Within a symmetry test for polarity (on r2SCAN's structure), ordered Ba0.75Sr0.25HfO3 (I4/mmm, tetragonal) is found to have an intrinsic coercive field of 0 MV/cm.

Cr2Be3Si (P4332) was studied in r2SCAN, where its E_form equals -0.22 eV atom⁻¹.

the C15 HfW2(211) surface (Fd-3m, cubic) was studied in PBEsol, where its work function Φ equals 4.12 eV.

Within r2SCAN, NbGe2 (Fddd, orthorhombic) is found to have a crystal density of 8.08 g/cm3, a ΔE vs. competing phases of 38 meV per atom, an atomisation energy per atom of 5.01 eV atom⁻¹ and a density of states at the Fermi energy of 0.34 per eV per atom. Experiment gives NbGe2 (CrSi2 type, P6222) a density of 8.295 g/cm³ (X-ray density).

the CsSc2O2N(0001) surface (P-3m1, trigonal) was studied in r2SCAN+rVV10, where its work function Φ equals 1.40 eV.

Pr4Ru3Rh12Hg9B8 (C2/m, monoclinic) was studied in r2SCAN, where its E_form equals -0.49 eV atom⁻¹.

Within r2SCAN, M'-type GdTaO4 is found to have a particle elongation (Gibbs–Wulff construction) of 1.43, a flatness of the Wulff construction of 1.18, a dominant facet family's share of the equilibrium crystal shape (ECS) area of 42 %, a Wulff-averaged surface energy of 1.02 J/m^2, an E_form (5 nm NP) of -3.403 eV atom⁻¹ and a Wadell sphericity of the Wulff polyhedron of 0.88.

Within r2SCAN, the MnNi2In2(11-20) surface (P-3m1, trigonal) is found to have a work function Φ of 4.34 eV.

ordered Mg0.2Zn0.8S (P3m1, trigonal) was studied in r2SCAN, where its magnetic moment per atom equals 0.00 μ_B/atom.

Within HSE06, La7IrO12 (R-3, rhombohedral) is found to have a theoretical min. direct gap of 4.21 eV, a theoretical band gap with SOC of 3.94 eV, a crystal density of 6.81 g/cm3 and a ΔE vs. competing phases of -19 meV per atom.

Within r2SCAN, the (22-1) surface of Sr3Al10Si2 (C2/m) is found to have a γ_surf of 0.71 J/m^2.

Within r2SCAN, Ce3(PO4)4 (P3221, trigonal) is found to have a magnetic moment per atom of 0.00 μ_B/atom.

Within r2SCAN+rVV10, a neutral vacancy on the O sublattice in tetragonal BaO2 (O-rich) is found to have a defect formation energy of 0.93 eV.

the Ti2Mo3N6(11-20) surface (P63/mcm, hexagonal) was studied in r2SCAN, where its work function Φ equals 3.93 eV.

Mg8Rh4BeB23 (Pm, monoclinic) was studied in r2SCAN, where its bulk modulus equals 186 GPa.

the Nb3Au(111) surface (Pm-3n, cubic) was studied in r2SCAN (remark: on (111), with the saddle 0.64 eV below the gas), where its dissociative adsorption barrier of gas-phase H2O (r2SCAN) equals 0.00 eV.

Cs2Sc3MgIr8Al2Ge2 (I4/mmm, tetragonal) was studied in r2SCAN+rVV10, where its volume per atom equals 19.1 Å^3/atom.

Within r2SCAN+D4, Sb14Te3 (P-3m1, trigonal) is found to have a bulk modulus of 20 GPa.

Within r2SCAN+rVV10, W5N6 (P63/mcm, hexagonal) is found to have a bulk modulus of 360 GPa.

A Be dopant on an Al site in YAl2N3 (Cmc21, orthorhombic) was studied in the study of a defect (r2SCAN, against HSE06's band edges, with one trapped carrier's self-interaction removed), where its impurity formation energy for a Fermi level at the center of the band gap equals 1.57 eV.

the Al2Si2O7(11-1) surface (C2/c, monoclinic) was studied in r2SCAN, where its valence band maximum below the vacuum level equals 8.33 eV.

BaV(PO4)2 (C2/m, monoclinic) was studied in r2SCAN+U, where its theoretical min. direct gap equals 1.48 eV.

Within r2SCAN, CaEr3Co7Si7 (P4/nmm, tetragonal) is found to have a Wulff-averaged surface energy of 0.93 J/m^2, a dominant facet family's share of the equilibrium crystal shape (ECS) area of 72 %, a flatness of the Wulff construction of 4.75, a particle elongation (Gibbs–Wulff construction) of 1, a Wadell sphericity of the Wulff polyhedron of 0.62 and an E_form (5 nm NP) of -0.561 eV atom⁻¹.

Within a learned potential, on a structure that the potential relaxed and DFT didn't, Nb4B2N3 (P-6m2) is found to have a mean atomic volume of the structure optimised with a machine-learned potential and not with DFT of 10.10 Å^3/atom, a ΔE_f with both energy and relaxation from an ML potential instead of DFT of -1.059 eV atom⁻¹ and a ΔE_MLIP vs. competing phases (MLIP-relaxed, not DFT-relaxed) of 80 meV per atom.

Within PBEsol, LiZrNbN3 (Cmcm) is found to have an E_form of -1.35 eV atom⁻¹.

Within HSE06, Ba2YTaO6 (Fm-3m, cubic) is found to have a theoretical min. direct gap of 4.98 eV. When Ba2YTaO6 (Fm-3m) is measured, the band gap is 4.6 eV (powder, diffuse reflectance).

the TiSn2O6(311) surface (Pbcn, orthorhombic) was studied in r2SCAN, where its γ_surf equals 1.32 J/m^2.

Within r2SCAN, the Sc15HfO24(40-41) surface (R-3, rhombohedral) is found to have a γ_surf of 1.06 J/m^2.

Ru3GaAs2 (P212121, orthorhombic) was studied in r2SCAN+rVV10, where its E_form equals -0.24 eV atom⁻¹.

RbHf7Nb2N10 (P-6m2, hexagonal) was studied in r2SCAN, where its particle elongation (Gibbs–Wulff construction) equals 1, its dominant facet family's share of the equilibrium crystal shape (ECS) area equals 60 %, its E_form (5 nm NP) equals -1.494 eV atom⁻¹ and its Wadell sphericity of the Wulff polyhedron equals 0.73.

Within r2SCAN, the Y2RuCu(111) surface (Fm-3m, cubic) (remark: on (111), C next to Y, H to Ru and Y) is found to have a dissociative adsorption barrier of gas-phase CH4 (r2SCAN) of 0.73 eV, an activation barrier E_a for CH4(ads) dissociation calculated with the r2SCAN functional of 0.93 eV, a CH4 dissociation TS energy (r2SCAN) of 0.73 eV and a r²SCAN co-adsorption energy of adjacent CH4 fragments of -0.20 eV.

NiPd3 (P4/mmm, tetragonal) was studied in r2SCAN, where its maximum on-site magnetic moment equals 1.12 μB, its saturation magnetic polarisation J_s equals 0.40 T, its modulus of the electron spin polarization P(E_F) equals 61 % and its min(E_non-FM) − E_FM equals 29 meV per magnetic atom.